Computed values

Q: What does SevenNet-l3i5 (machine-learned potential) give for Ge$_{2}$SeTe in Cm?
A: The cell volume per atom is 26.1 Å³ per atom.

As measured, unstrained CeO2 (Fm-3m) has a volume of 13.19 Å³/atom (295 K, diffraction).
Q: What does DFT (PBE) give for ceria (CeO$_{2}$) in Fm$\bar{3}$m (uniaxially strained by +1.5% along [111])?
A: The cell volume per atom is 13.6 Å³ per atom.

Q: What does DFT (PBEsol) give for Zr2InC MAX phase in P63/mmc?
A: The cell volume per atom is 17.8 Å³ per atom.

Q: What does DFT (r2SCAN) give for Ba$_{2}$Sr$_{2}$Sn$_{3}$Si$_{5}$ (barium strontium tin silicide) in Cm ((001)-plane biaxial strain: -1%)?
A: The cell volume per atom is 28.1 Å³ per atom.

Q: What does DFT (PBE) give for Pb$_{3}$Hf$_{2}$TiO$_{9}$ (lead hafnium titanium oxide) in P4/mmm?
A: The cell volume per atom is 13.8 Å³ per atom.

Task: estimate the MACE-MPA-0 (machine-learned potential) result for Al$_{2}$Ce$_{2}$GeSi in Imm2 (uniaxially strained by +1% along [001]).
Answer: cell volume per atom 21.9 Å³ per atom

Q: What does rev-vdW-DF2 give for Ge4SSeTe2 in Pm (Pm order with 33% unlike pairs)?
A: The cell volume per atom is 25.3 Å³ per atom.

Q: What does DFT (LDA) give for Zn$_{4}$Se$_{3}$Te in Pmm2?
A: The cell volume per atom is 23.1 Å³ per atom.

As measured, CaSnO3 (Pm-3m) has a volume of 10.97 Å³/atom (diffraction).
Q: What does DFT (PBE) give for cubic perovskite calcium stannate?
A: The cell volume per atom is 13.4 Å³ per atom.

Task: estimate the PET-MAD-S 1.6+D3(BJ) (machine-learned potential) result for ZrSSe in P-3m1.
Answer: cell volume per atom 24.0 Å³ per atom

Q: What does MACE-MPA-0 (machine-learned potential) give for the Ba-Pd-Cd-Ga compound BaPdCdGa$_{2}$ in P4/nmm?
A: The cell volume per atom is 24.1 Å³ per atom.

Q: What does PET-MAD-S 1.6 (machine-learned potential) give for HfTiN$_{2}$ (hafnium titanium nitride) in Pmmn ((001)-plane biaxial strain: -3%)?
A: The cell volume per atom is 10.3 Å³ per atom.

Task: estimate the DFT (PBEsol) result for SnPbS$_{2}$ (tin lead sulfide) in P4/nmm.
Answer: cell volume per atom 24.6 Å³ per atom

Task: estimate the PBE+U result for NiBa$_{2}$B$_{2}$O$_{6}$ in C2/m.
Answer: cell volume per atom 12.8 Å³ per atom

Task: estimate the DFT (r2SCAN) result for inverse Heusler AlCoMn$_{2}$ in F$\bar{4}$3m (remark: doubtful).
Answer: cell volume per atom 13.0 Å³ per atom

Task: estimate the PET-OMAD-S (machine-learned potential) result for GaAl$_{2}$N$_{3}$ (gallium aluminum nitride) in Cm ((010)-plane biaxial strain: -0.75%).
Answer: cell volume per atom 10.7 Å³ per atom

Task: estimate the DFT (PBE) result for Ru$_{4}$GeSi$_{3}$ in Pm.
Answer: cell volume per atom 14.1 Å³ per atom

Q: What does CHGNet 0.3.0 (machine-learned potential) give for NaGdGa6 in P4/mmm (-1.5% biaxial strain in the (110) plane)?
A: The cell volume per atom is 19.5 Å³ per atom.

Q: What does DFT (PBEsol) give for CuNiTe$_{2}$ (copper nickel telluride) in R$\bar{3}$m?
A: The cell volume per atom is 18.8 Å³ per atom.

Task: estimate the DFT (PBE) result for MnLa$_{2}$N$_{2}$Cl$_{2}$ in I4/mmm.
Answer: cell volume per atom 18.6 Å³ per atom

Q: What does SevenNet-l3i5 (machine-learned potential) give for the Ta-Nb-W-Mo compound Ta$_{2}$NbWMo$_{2}$ in Cmm2?
A: The cell volume per atom is 17.0 Å³ per atom.

Q: What does PET-OMAD-S (machine-learned potential) give for SnGeS$_{2}$ in P4/mmm?
A: The cell volume per atom is 21.4 Å³ per atom.

Q: What does DFT (PBEsol) give for In$_{2}$AuGaP$_{4}$ (indium gold gallium phosphide) in Pmm2 ((100)-plane biaxial strain: -1.2%)?
A: The cell volume per atom is 22.5 Å³ per atom.

Task: estimate the SevenNet-0 (machine-learned potential) result for Pu2C3-type yttrium sesquicarbide ((001)-plane biaxial strain: +1.5%).
Answer: cell volume per atom 14.4 Å³ per atom